* B$_{8}$N$_{7}$P [Cm], +1.6% uniaxial strain along [100]: PET-MAD-S 1.6 (machine-learned potential) volume 6.6 Å³/atom
* In$_{3}$Al$_{3}$N$_{4}$P$_{2}$ [P3m1], at 6 GPa: DFT-PBE volume 15.5 Å³/atom
* BaSi [Cmcm], -3% biaxial strain in the (001) plane: SevenNet-0 (machine-learned potential) volume 30.9 Å³/atom; vs measured: unstrained BaSi (Cmcm): volume 30.97 Å³/atom (diffraction)
* HfPdGe [P4/nmm]: DFT-r2SCAN volume 18.1 Å³/atom
* Cu2CoSnSe4 [I-42m], -1.2% biaxial strain in the (110) plane: PET-OMat-S (machine-learned potential) volume 22.9 Å³/atom; vs measured: unstrained Cu2CoSnSe4 (I-42m): volume 22.72 Å³/atom (diffraction)
* CdHgSeTe [R3m], +3% biaxial strain in the (0001) plane: PET-MAD-S 1.6 (machine-learned potential) volume 33.4 Å³/atom
* Sn$_{2}$GeSi [P3m1], at 4.5 GPa: RPBE volume 27.5 Å³/atom
* alpha-Ta2C [P-3m1], -1% biaxial strain in the (0001) plane: PET-MAD-S 1.6 (machine-learned potential) volume 13.6 Å³/atom; vs measured: unstrained Ta2C (P-3m1): volume 13.77 Å³/atom (293 K, diffraction)
* TaCrMo$_{4}$N$_{6}$ [P3m1]: DFT-PBE volume 10.0 Å³/atom
* WTi2VO8 [Pmmm]: PW91 volume 10.8 Å³/atom
* Sn$_{3}$SiO$_{8}$ [Cmmm]: revPBE volume 11.5 Å³/atom
* BiSb [R3m]: PET-OMAD-S (machine-learned potential) volume 32.3 Å³/atom